- Cd$_5$S$_4$Se (R3m, #160), under an applied pressure of 2 GPa: PBEsol lowest zone-center optical phonon frequency (negative if imaginary) 24.10 cm⁻¹
- TiRu (P4/mmm, #123): LDA (remark: doubtful: it includes the strain energy of another functional's geometry) enthalpy of formation -0.8 eV per atom [experiment: TiRu (Pm-3m): formation enthalpy -0.7981 eV/atom (calorimetry)]